DFT results

When a Br-for-S substitution (site 2 of 3) in wurtz-stannite Cu2CdSiS4 (1 in 16) is calculated with DD-RSH-CAM, the calculated maximum gap around the Fermi energy is 1.454 eV, the calculated E_LUMO − E_HOMO is 1.187 eV, the net spin magnetization integrated over the cell is 1 Bohr magnetons and the maximum atom-resolved spin moment is 0.267 Bohr magnetons. Measurements on undoped Cu2CdSiS4 (orthorhombic, Pmn21) find a band gap of 2.45 eV.
We ran mTASK on an Al-for-Hg substitution (site 2 of 4) in BeHg2Te3 [P1, no. 1] (1 in 8) and found that its calculated maximum gap around the Fermi energy is 0.945 eV and its calculated E_LUMO − E_HOMO is 0.000 eV.
When a neutral Ag antisite on the Cu site (site 2 of 2) in AgCu2BiF8 [I-4, no. 82] (24-atom cell) is calculated with r2SCAN, the calculated maximum gap around the Fermi energy is 2.653 eV.
We ran Hartree-Fock on Cu3Nb2O8 [P-1, no. 2] (remark: not the ground state; doubtful) and found that its calculated maximum gap around the Fermi energy is 13.45 eV. Measurements on Cu3Nb2O8 (P-1) find a band gap of 2.5 eV (film, 145 nm, 295 K, UV-vis absorption edge).
We ran HSE06 on a Lu-for-Mg substitution in MgSiO3 post-perovskite (1 in 6) and found that its calculated maximum gap around the Fermi energy is 6.086 eV and its calculated E_LUMO − E_HOMO is 0.000 eV. In experiments on undoped MgSiO3 (enstatite, Pbca), the band gap is 8.8 eV (300 K, normal-incidence specular reflectance).
When a Pd-for-Ga substitution (site 1 of 2) in CaGa4O7 [C2/c, no. 15] (12.5% Pd) is calculated with HSE06, the calculated maximum gap around the Fermi energy is 2.630 eV, the calculated E_LUMO − E_HOMO is 2.630 eV, the net spin magnetization integrated over the cell is 1 Bohr magnetons and the maximum atom-resolved spin moment is 0.529 Bohr magnetons.
We ran HSE06 on CrZnSF5 [P1, no. 1] and found that its calculated maximum gap around the Fermi energy is 2.950 eV, its calculated E_LUMO − E_HOMO is 2.950 eV and its maximum atom-resolved spin moment is 2.573 Bohr magnetons.
We ran r2SCAN on a Ta-for-Sn substitution in ordered CdSn0.5Si0.5As2 [I-4, no. 82] (1 in 4) and found that its calculated maximum gap around the Fermi energy is 0.504 eV and its calculated E_LUMO − E_HOMO is 0.106 eV.